BaBi2O6(010) [Fddd], t_film = 8.1 Å by HSEsol => calculated smallest direct gap 2.892 eV; vs experiment: bulk BaBi2O6 (P-31m): band gap 2.6 eV (powder, 295 K, diffuse reflectance)
Al2PSb [Pmc21] by SCAN+rVV10 => calculated band gap 1.1 eV
YRh2PdGa4 [R-3m] by HSE06 => density of states within about 0.2 eV of the Fermi level 0.339 states/eV per atom
Al2O3(10-10) [P63/mmc], t_film = 5.2 Å by r²SCAN => electron affinity 3.0 eV; vs experiment: Al2O3 (amorphous): electron affinity 3 eV
PtPd2Te3Se3, 2D sheet by PBEsol (remark: doubtful) => ionization energy 4.7 eV
Fr4AuCl3 [Cmmm], neutral Au interstitial, 32-atom cell by HSE06 => calculated widest gap near the Fermi level 1.633 eV, calculated gap between filled and empty levels 0.935 eV, net spin moment of the cell 1 μB, largest spin moment on one atom 0.137 μB
In5Ga2N7 [I-4m2] by MACE-MPA-0 (machine-learned potential) => formation energy -0.1 eV per atom
In4GaAl2As7 [P1], neutral missing arsenic atom (site 3 of 7), 28-atom supercell, elemental reference states by PBEsol => formation energy 3.2 eV
AgAl [P4/nmm] by r2SCAN+D3(BJ)+SOC => calculated band gap 0.0 eV
CdInAsS(11-20) [R3m], t_film = 10.6 Å by r2SCAN+SOC => ionization energy 5.5 eV
ZrTiMoCu [F-43m], manganese incorporated on the titanium sublattice, sublattice concentration 1/8 by HSE06 => density of states within about 0.4 eV of the Fermi level 0.541 states/eV per atom, spin polarisation near the Fermi level 2.37 %, net spin moment of the cell 4.865 μB, largest spin moment on one atom 4.164 μB
Pb4Si4Ge3C5 [Imm2] by r²SCAN => mean distance from C to its 4 nearest neighbours 2.135 Å